DFT (PBEsol) predicts that the (010) facet of Sr₅SnSe₆ (space group C2/m, No. 12) (slab thickness = 13.1 Å) has a surface energy σ of 0.72 J m⁻². r2SCAN meta-GGA gives ordered Cd₀.₂Hg₀.₈S₀.₄Se₀.₆ (space group Imm2, No. 44) a lattice parameter along the a axis of 4.303 angstrom, a length of lattice vector b of 4.304 angstrom, a cell parameter along the c axis of 30.21 angstrom, a crystallographic density Dx of 7.218 g/cm³, a mean NN distance of 2.618 angstrom and a separation of the closest pair of atoms of 2.579 angstrom. r2SCAN+rVV10 gives the (010) facet of PbSn₅Se₆ (space group C2/m, No. 12) (slab thickness = 12.7 Å) an IP of 4.72 eV. HSE06 hybrid DFT predicts that the (101) surface of Ba4SnP (space group P4/mmm) (18.2 Å film) has a mean density of states in a window of roughly ±0.2 eV centred on EF of 0.489 states/eV per atom. PET-OMat-S (machine-learned potential) gives a Sb dopant on a Te site (Sb_Te) (site 1 of 2) in ordered LiInS₀.₅Te₁.₅ (space group C2, No. 5) (on 1 of 12 sublattice sites) a substitutional energy of 1.50 eV. DFT (PBEsol) predicts that CsK2RhO2 (space group I4/mmm) has a largest local magnetic moment (spin contribution) of 1.086 μ_B. BEEF-vdW gives a neutral In vacancy (V_In) (site 2 of 2) in ordered In₁.₅Al₀.₅NP (space group Pmm2, No. 25) (32-atom supercell, referenced to the pure elements) (remark: doubtful: it includes the strain energy of another functional's geometry) a formation enthalpy of 3.56 eV. In the lab, GaN (P63mc) shows a volume of 11.52 Å³/atom (diffraction). rev-vdW-DF2 gives gallium mononitride (GaN) (space group P-6m2, No. 187) an atomic volume of 13.7 Å³ per atom. r2SCAN meta-GGA gives ordered In₀.₂₅Al₀.₇₅P₀.₇₅Sb₀.₂₅ (space group R3m, No. 160) a lattice parameter along the a axis of 4.067 angstrom and a cell parameter along the c axis of 40.00 angstrom. r2SCAN+SOC gives the (110) facet of AuInSb (space group F-43m, No. 216) (slab thickness = 7.1 Å) (remark: doubtful) a mean density of states in a window of roughly ±0.2 eV centred on EF of 0.425 states/eV per atom. SG4 predicts that the (010) facet of Ti₂ZnGe₃ (space group Amm2, No. 38) (slab thickness = 5.5 Å) has a calculated Eg of 0.00 eV. HSE06 hybrid DFT predicts that MgHf₂Pd₉ (space group P4/mmm, No. 123) has a mean density of states in a window of roughly ±0.4 eV centred on EF of 0.285 states/eV per atom. non-SCC DFTB (tight binding) gives the (001) facet of pyrite-type SiN₂ (slab thickness = 11.1 Å) a surface energy σ of -0.94 J m⁻². DFT (PBEsol) gives neutral P on the Al site (P_Al) (site 1 of 2) in InAl₂BP₄ (space group R3m, No. 160) (32-atom supercell, referenced to the pure elements) a formation enthalpy of 2.55 eV. r2SCAN meta-GGA predicts that an Ir dopant on a Ru site (Ir_Ru) in Ca₆RuO₈ (space group Fm-3m, No. 225) (on 1 of 4 sublattice sites) has a mean density of states in a window of roughly ±0.4 eV centred on EF of 0.217 states/eV per atom, a near-EF spin polarization of -73.58 %, a net μ_spin per cell of 7 μ_B and a largest local magnetic moment (spin contribution) of 1.492 μ_B. HSE06 hybrid DFT gives the (110) facet of MgCd₂Te₃ (space group Cmc2₁, No. 36) (slab thickness = 9.0 Å) a calculated Eg of 2.75 eV.